First-principles data

| Crystal | Space group | System | Method | Remark | Average volume per atom [A^3/atom] | measured |
|---|---|---|---|---|---|---|
| γ-Zn3P2O8 | - | - | DFT-PBEsol | - | 12.3 | Zn3P2O8 (C2/c): volume = 12.80 Å³/atom (diffraction) |
| CsCl-type LaZn | Pm-3m | -2% biaxial strain in the (111) plane | DFT-PBE | - | 25.8 | unstrained LaZn (Pm-3m): volume = 26.37 Å³/atom (diffraction) |
| FeCoPtNi | Pmmm | - | DFT-PBEsol | - | 11.9 | - |
| ScBiO2S | No. 107 | - | revPBE | - | 16.7 | - |
| ZnSnN2 | Pmn21 | - | LAK | - | 14.1 | - |
| Sc2La | No. 227 | - | AM05 | - | 29.3 | - |
| CSi7 | No. 215 | - | DFT-PBE | - | 17.5 | - |
| Sc4In3AlN8 | No. 6 | - | DFT-PBEsol | - | 11.4 | - |
| ordered Sn0.25Ge0.125Si0.625 | No. 35 | - | DFT-PBEsol | - | 23.6 | - |
| BaSnGe3O9 | No. 188 | - | DFT-PBEsol | - | 15.3 | volume = 15.04 Å³/atom (diffraction) |
| D019 MoCo3 | No. 194 | - | DFT-r2SCAN | doubtful | 11.3 | volume = 11.69 Å³/atom (diffraction) |
| TlGaBi2 | No. 123 | - | DFT-PBEsol | - | 27.6 | - |